Computed values

With r2SCAN+SOC, we obtain for a neutral Ta vacancy in Ta2O2F3 (C2/c) (28-atom cell, from the pure elements) (remark: doubtful: it includes the strain energy of another functional's geometry) a formation energy of 0.49 eV. With DFT (PBEsol), we obtain for the (110) surface of B2 NiAl (Pm-3m) (14.3 Å film) a work function of 4.84 eV. In experiments on the (110) surface of NiAl (Pm-3m), the work function is 4.8 eV (single crystal, (110) face). Calculations on beta-tin-type InSb (No. 119) (under -0.8% of biaxial strain in the (001) plane) with DFT (PBE) yield a density of states within about 0.4 eV of the Fermi level of 0.404 states/eV per atom. With DFT (PBEsol), we obtain for the neutral point defect v_{Sc} in YSc3B8 (No. 191) (24-atom cell) a density of states within about 0.4 eV of the Fermi level of 0.279 states/eV per atom. Calculations on the point defect In_{Sc} in Sc2GaN3 (No. 164) (1 in 8) with rev-vdW-DF2 (remark: doubtful: the cell isn't fully relaxed) yield a substitution energy of 5.02 eV. Calculations on a nanosheet of 6R-TaS2 (3 layers) with r2SCAN meta-GGA yield a work function of 5.16 eV. Measurements on TaS2 (P63/mmc) find a work function of 5.6 eV. With HSEsol, we obtain for a neutral C vacancy in C (Fmmm) (24-atom cell) (remark: doubtful: the moment doesn't fit the electron count, so bands are partly filled on this k-mesh) a calculated gap between filled and empty levels of 0.000 eV, a net spin moment of the cell of 0.667 μB and a largest spin moment on one atom of 0.276 μB. With PBE0@PBE, we obtain for a (11-20)-oriented CaCd2P2 surface (No. 164) (6.5 Å film) an electron affinity of 3.43 eV.